Calculated properties

At the r²SCAN level, neutral Ni on the Fe site (Ni(Fe)) in Fe1 Ge4 La2 Ni1 (#38) (32-atom host supercell, chemical potentials taken from the elemental phases) shows a formation energy of -1.28 eV.
At the SOGGA level, TaAs (P63/mmc) (remark: doubtful: it includes the strain energy of another functional's geometry) shows a formation energy of -0.54 eV per atom.
According to HSE, Bi1 In1 Mg1(110) surface (#216) (12.4 Å thick film) (remark: doubtful) has a work function of 3.83 eV.
At the PET-MAD-S 1.6 (machine-learned potential) level, Pd1 Sr2(100) surface (#140) (7.4 Å thick film) shows a surface energy of 0.35 J/m².
According to HSE, In substituting for Ga (next to 1 N) in Ga3N2P (P3m1) (1 in 12) has a density of states within about 0.4 eV of the Fermi level of 0.053 states/eV per atom.
According to r²SCAN, Cu2 O4 Pd1 Pt1 (#10) has a volume of 11.1 Å³ per atom.
According to r²SCAN+D3(BJ), Ba4 O10 Ru3 (#64) (remark: doubtful: it includes the strain energy of another functional's geometry) has a formation energy of -2.19 eV per atom.
At the optB86b-vdW level, Pd substituting for Nb in Nb3Rh (Pm-3n) (1 in 24) shows a density of states within about 0.4 eV of the Fermi level of 0.942 states/eV per atom.
According to vdW-DF-C09, the (311) surface of L12 TiIr3 (Pm-3m) (6.9 Å film) has a density of states within about 0.2 eV of the Fermi level of 0.974 states/eV per atom.
According to LDA, a slab cut parallel to the (110) plane of O2 Zr1 (thickness ≈ 7 Å, Se substituted for the outermost O) has an electron affinity of 4.77 eV.
According to GGA-PBEsol, Cu1 O1 S1 Sc1(100) surface (#129) (10.8 Å thick film) (remark: doubtful: the cells may differ in a second way, such as a distortion that only some of them made, so their differences needn't come from the stated change) has a computed band gap of 1.54 eV.
At the r²SCAN+D3(BJ) level, Hf3 S6 Se4 Ta2 (#8) shows a mean distance from Ta to its 6 nearest neighbours of 2.540 Å.
According to HSE, Au substituting for Cu (Au(Cu)) (3-fold site) in Ba3 Cu4 Sb4 (#2) (substituted fraction x = 1/12) (remark: doubtful) has a substitution energy of -0.42 eV.
According to HSE, a neutral La interstitial in LaPd4Zn (Cmmm) (36-atom cell, from the pure elements) (remark: doubtful: it includes the strain energy of another functional's geometry) has a formation energy of 1.50 eV.
According to LDA, Al2 In1 N3(010) surface (#9) (9.7 Å thick film) (remark: doubtful: it includes the strain energy of another functional's geometry) has a surface energy of 2.13 J/m².
According to r²SCAN, Ti1 W8(110) surface (#139) (6.7 Å thick film) has a work function of 4.94 eV.
At the MS-B86bl level, a neutral C vacancy (V(C)) (site 4 of 4) in C7 Hf4 Zr3 (#166) (calculated in a cell of 42 atoms) shows a density of states within about 0.4 eV of the Fermi level of 0.153 states/eV per atom.
According to HSE, Cu substituting for Ge in chalcopyrite ZnGeP2 (I-42d) (1 in 8) (remark: doubtful: it includes the strain energy of another functional's geometry) has a substitution energy of 2.82 eV.
According to LDA, CdSe (P42/mnm) (remark: doubtful: it includes the strain energy of another functional's geometry) has a formation energy of -0.47 eV per atom. When CdSe (P63mc) is measured, the formation enthalpy is -144 kJ/mol (at 298 K, from vapour pressures and emf measurements).
According to PET-MAD-S 1.6 (machine-learned potential), ordered Hg₀.₄Zn₀.₆Se₀.₂Te₀.₈ (#160) has a volume of 30.0 Å³ per atom.
At the DSH level, MgCdZn2Te4 (Pm) shows a computed widest gap near the Fermi level of 2.437 eV and a computed gap between filled and empty levels of 2.437 eV.
At the GGA-PBEsol level, Br substituting for O in NiAs-type BaO (P63/mmc) (6.25% Br) (remark: doubtful) shows a net spin moment of the cell of 0.247 μB and a largest spin moment on one atom of 0.006 μB.
According to GGA-PBEsol, Au substituting for Co (Au(Co)) in Co1 Cu1 Ni1 Si1 (#216) (substituted fraction x = 1/8) (remark: doubtful) has a substitution energy of 1.47 eV.
At the r²SCAN level, Ni1 Sb7 Te6 (#1) (pair in the middle configuration) (remark: doubtful: it includes the strain energy of another functional's geometry) shows an interaction energy of the pair (negative for attraction) of -0.571 eV.
According to mBEEF, the (001) surface of U2RhC2 (I4/mmm) (18.5 Å film) (remark: doubtful) has a work function of 3.22 eV.
At the HSE level, Ge1 Ni1 Pt5 Si2(010) surface (#38) (5.8 Å thick film) shows a work function of 5.19 eV.
At the GGA-PBEsol level, L12 Mn₃Sb(111) surface (6.5 Å thick film) shows a surface energy of 1.83 J/m².
At the MS0 level, Pd1 Pt4 Zn5(110) surface (#123) (8.0 Å thick film) (remark: doubtful: it includes the strain energy of another functional's geometry) shows a surface energy of 1.84 J/m².
According to r²SCAN, Pt4 Ta3 V1 (#42) has a volume of 15.8 Å³ per atom.
According to HSE, the (110) surface of MoPt2 (Immm) (6.8 Å film) has a computed band gap of 0.00 eV.
According to TM, Cu substituting for Pt (Cu(Pt)) in As1 Pt1 (#164) (substituted fraction x = 1/18) (remark: doubtful: it includes the strain energy of another functional's geometry) has a substitution energy of 1.04 eV.
According to LDA, P substituting for B in Mg3BN3 (P4/mmm) (1 in 8) (remark: doubtful: it includes the strain energy of another functional's geometry) has a substitution energy of 1.77 eV.